DFT results

According to DFT-r2SCAN, Y$_{2}$AlSi$_{2}$ (Immm, #71) (biaxial ε$_{∥}$ = -1%, (001) plane) has a volume of 20 Å³/atom. Measurements on unstrained Y2AlSi2 (Immm) find a volume of 20.17 Å³/atom (diffraction).
According to DFT-HSE06, MgCrF$_{6}$ (R$\bar{3}$, #148) has a volume of 13 Å³/atom. Measurements on MgCrF6 (R-3) find a volume of 12.29 Å³/atom (diffraction).